compound  symmetry  case  method  remark  result  measured
CoCu2  #139  -  DFT-LDA  -  density of states within about 0.2 eV of the Fermi level 0.907 states/eV per atom; mean Fermi velocity 3.306 10⁵ m/s; spin polarisation near the Fermi level -63.17 %; largest spin moment on one atom 1.572 μB  -
MnNiZn2  #123  -  GGA-PBE  -  density of states within about 0.2 eV of the Fermi level 0.645 states/eV per atom; mean Fermi velocity 3.993 10⁵ m/s; spin polarisation near the Fermi level -46.94 %; largest spin moment on one atom 3.024 μB  -
LaIrGe3  I4mm  -  rSCAN  -  density of states within about 0.2 eV of the Fermi level 0.275 states/eV per atom  -
Co2Au3  #166  lattice fixed to that of Co2Cu3  GGA-PBE  -  density of states within about 0.2 eV of the Fermi level 0.882 states/eV per atom; spin polarisation near the Fermi level -68.50 %; largest spin moment on one atom 1.538 μB  -
Ag5CuSn2  #25  -  r2SCAN meta-GGA  -  density of states within about 0.2 eV of the Fermi level 0.249 states/eV per atom  -
PdAu6CuIn2  #156  -  GGA-PBE  doubtful  density of states within about 0.2 eV of the Fermi level 0.351 states/eV per atom  -
Re2S3Te  P3m1  -  r2SCAN meta-GGA  -  density of states within about 0.2 eV of the Fermi level 0.570 states/eV per atom; spin polarisation near the Fermi level 31.88 %; largest spin moment on one atom 0.693 μB  -
Ru3Al  #225  -  PBE+SOC  -  density of states within about 0.2 eV of the Fermi level 1.230 states/eV per atom; mean Fermi velocity 1.740 10⁵ m/s  -
ScNbB4  #191  -  DFT-LDA  -  density of states within about 0.2 eV of the Fermi level 0.155 states/eV per atom  -
Si2CGe  #156  uniaxially strained by -2.4% along [0001]  r2SCAN meta-GGA  -  density of states within about 0.2 eV of the Fermi level 0.167 states/eV per atom; mean Fermi velocity 4.277 10⁵ m/s; energy relative to the unstrained cell 8.704 meV/atom; uniaxial stress, positive in tension -7.788 GPa  -
IrMoO5  Amm2  +3.6% biaxial strain in the (001) plane  PBE+U  -  density of states within about 0.2 eV of the Fermi level 0.328 states/eV per atom  -
Ba2SbI  P4/mmm  +2.4% biaxial strain in the (001) plane  r2SCAN meta-GGA  doubtful  density of states within about 0.2 eV of the Fermi level 0.075 states/eV per atom  -
face-centered cubic Ni  -  -  WC  -  density of states within about 0.2 eV of the Fermi level 1.574 states/eV per atom; mean Fermi velocity 2.973 10⁵ m/s; spin polarisation near the Fermi level -78.24 %; largest spin moment on one atom 0.611 μB  ordered moment 0.6 μB (fcc, for Ni, 0 K, neutron diffraction)
NbMoPt2  Pm  +2% biaxial strain in the (001) plane  r2SCAN meta-GGA  -  density of states within about 0.2 eV of the Fermi level 0.833 states/eV per atom; energy relative to the unstrained cell 14.41 meV/atom; mean in-plane stress, positive in tension 7.377 GPa  -
CeLaZn4  Imm2  -  GGA-PBEsol  doubtful  density of states within about 0.2 eV of the Fermi level 1.533 states/eV per atom; spin polarisation near the Fermi level 30.87 %  -
TiMo2S3Se3  P3m1  -  DFT-LDA  -  density of states within about 0.2 eV of the Fermi level 0.192 states/eV per atom  -
La2Ni2In  P4/mbm  -  DFT-LDA  -  density of states within about 0.2 eV of the Fermi level 0.694 states/eV per atom  -
CuSn3O4  P4mm  -  r2SCAN meta-GGA  -  density of states within about 0.2 eV of the Fermi level 0.197 states/eV per atom  -
face-centered cubic Cu  -  -  GGA-PBEsol  -  density of states within about 0.2 eV of the Fermi level 0.296 states/eV per atom; mean Fermi velocity 10.98 10⁵ m/s; shear modulus (Hill average) 58.51 GPa; Young's modulus (Hill average) 157.0 GPa; elastic constant C11 204.9 GPa; elastic constant C12 145.3 GPa  shear modulus 48.3 GPa (fcc), Young's modulus 125 GPa (fcc), C11 168.4 GPa (single crystal, 300 K), C12 122.1 GPa (fcc)
SnPtTe4  #10  uniaxially strained by +1% along [010]  rev-vdW-DF2  -  density of states within about 0.2 eV of the Fermi level 0.359 states/eV per atom  -
LiCu2P2  #139  uniaxially strained by +1.2% along [001]  DFT-LDA  -  density of states within about 0.2 eV of the Fermi level 0.180 states/eV per atom; energy relative to the unstrained cell 1.196 meV/atom; uniaxial stress, positive in tension 2.262 GPa  -
BaPbRu2O6  #121  lattice fixed to that of SrPbRu2O6  GGA-PBE  -  density of states within about 0.2 eV of the Fermi level 0.446 states/eV per atom; spin polarisation near the Fermi level -19.06 %; largest spin moment on one atom 1.215 μB  -
Nb4TiCN4  #160  -  r2SCAN meta-GGA  -  density of states within about 0.2 eV of the Fermi level 0.423 states/eV per atom  -
Mn6MgInC2  #225  collinear AFM, moments changing sign from one (111) plane to the next  MS2  doubtful: the cell isn't fully relaxed  density of states within about 0.2 eV of the Fermi level 0.742 states/eV per atom; spin polarisation near the Fermi level 1.58 %; largest spin moment on one atom 2.122 μB; energy relative to the ferromagnetic start -1.38 meV per Mn atom  -
PtCu2  #12  -  GGA-PBE  -  density of states within about 0.2 eV of the Fermi level 0.472 states/eV per atom  -
InAlSb2  Amm2  +4.5% shear strain between [100] and [010]  DFT-LDA  -  density of states within about 0.2 eV of the Fermi level 0.459 states/eV per atom  -
TiNb2MoN4  #156  -0.5% isotropic strain within the (11-20) plane  r2SCAN meta-GGA  -  density of states within about 0.2 eV of the Fermi level 0.377 states/eV per atom; energy relative to the unstrained cell 1.219 meV/atom; mean in-plane stress, positive in tension -3.469 GPa  -
RuPdSi4  #166  lattice fixed to that of RuCoSi4  GGA-PBE  -  density of states within about 0.2 eV of the Fermi level 0.345 states/eV per atom  -
Ba2HfTiSe6  #164  uniaxial [0001] strain of +3%, laterally clamped  GGA-PBEsol  -  density of states within about 0.2 eV of the Fermi level 0.260 states/eV per atom; energy relative to the unstrained cell 6.249 meV/atom; uniaxial stress, positive in tension 2.586 GPa  -
RbCu4Te3  #123  +3% isotropic strain within the (001) plane  GGA-PBEsol  -  density of states within about 0.2 eV of the Fermi level 0.330 states/eV per atom; energy relative to the unstrained cell 3.046 meV/atom; mean in-plane stress, positive in tension 0.671 GPa  -
CuGaO2  Cmc21  -  GGA-PBE  doubtful  density of states within about 0.2 eV of the Fermi level 0.105 states/eV per atom  -
AgInTe2  #160  -0.8% isotropic strain within the (11-20) plane  AM05  -  density of states within about 0.2 eV of the Fermi level 0.447 states/eV per atom; mean Fermi velocity 6.126 10⁵ m/s; energy relative to the unstrained cell 0.482 meV/atom; mean in-plane stress, positive in tension -0.423 GPa  -